{"compound": "Cu3FeHf4", "space_group": "No. 47", "system": "(001) biaxial strain, ε = +2.4%", "method": "DFT (PBEsol)", "mean atomic volume [A^3/atom]": 16.3}
{"compound": "Fe2Sb3", "space_group": "No. 167", "method": "HSE06 hybrid DFT", "remark": "doubtful", "mean atomic volume [A^3/atom]": 22.2}
{"compound": "ScYN2", "space_group": "No. 5", "system": "(010) biaxial strain, ε = -1%", "method": "r2SCAN meta-GGA", "mean atomic volume [A^3/atom]": 12.9}
{"compound": "Li2SiTe3", "space_group": "No. 44", "method": "HSE06 hybrid DFT", "mean atomic volume [A^3/atom]": 29.3}
{"compound": "Ni4Pt4Fe5", "space_group": "No. 87", "method": "EAM (force field)", "mean atomic volume [A^3/atom]": 11.9}
{"compound": "Zn3Ni2Y3", "space_group": "No. 189", "method": "DFT (PBEsol)", "mean atomic volume [A^3/atom]": 18.8}
{"compound": "Bi4La5As", "space_group": "No. 71", "method": "DFT (PBEsol)", "mean atomic volume [A^3/atom]": 33.8}
{"compound": "Ga2Ir2Mg", "space_group": "No. 127", "system": "under 6 GPa", "method": "MACE-MPA-0 (machine-learned potential)", "mean atomic volume [A^3/atom]": 15.0}
{"compound": "HfSc2N3", "space_group": "No. 164", "method": "DFT (PBEsol)", "mean atomic volume [A^3/atom]": 11.2}
{"compound": "AsSe", "space_group": "No. 36", "system": "under 4.5 GPa", "method": "r2SCAN+D3(BJ)", "mean atomic volume [A^3/atom]": 20.8, "expt.": "AsSe (P21/c) at ambient pressure: volume 26.65 Å³/atom (diffraction)"}
{"compound": "Ga5IrNb", "space_group": "No. 123", "method": "DFT (PBEsol)", "mean atomic volume [A^3/atom]": 16.3}
{"compound": "Ir3Cr", "space_group": "No. 194", "system": "uniaxial strain ε = +0.75% along [0001]", "method": "DFT (PBEsol)", "mean atomic volume [A^3/atom]": 13.4}
{"compound": "ZnRh7", "space_group": "No. 225", "method": "HSE06 hybrid DFT", "mean atomic volume [A^3/atom]": 13.5}
{"compound": "Ni3Pt4Mn2Fe3", "space_group": "No. 10", "method": "PET-OMat-S (machine-learned potential)", "remark": "not the ground state", "mean atomic volume [A^3/atom]": 13.3}
{"compound": "NiCo6Fe2La3", "space_group": "No. 166", "method": "PET-OMat-S (machine-learned potential)", "mean atomic volume [A^3/atom]": 15.6}
{"compound": "ordered AlSb0.875As0.125", "space_group": "No. 42", "method": "PET-OMAD-S+D3(BJ) (machine-learned potential)", "mean atomic volume [A^3/atom]": 27.4}